## BaAu2 (P6/mmm)
r²SCAN results
V/N: 28.4 Å3/atom
experiment: volume = 27.44 Å³/atom (diffraction)

## hcp Y (P63/mmc), -0.75% biaxial strain in the (11-20) plane
MACE-MPA-0 (machine-learned potential) results
V/N: 32.1 Å3/atom
experiment: unstrained Y (P63/mmc): volume = 33.79 Å³/atom (diffraction)

## Ta (Im-3m), +1% biaxial strain in the (001) plane
r²SCAN results
V/N: 18.2 Å3/atom
experiment: unstrained Ta (Im-3m): volume = 18.06 Å³/atom (diffraction)

## CuAu-ordered GaAlAs2 (P-4m2), biaxial ε∥ = +1.2%, (110) plane
GGA-PBEsol results
V/N: 23.3 Å3/atom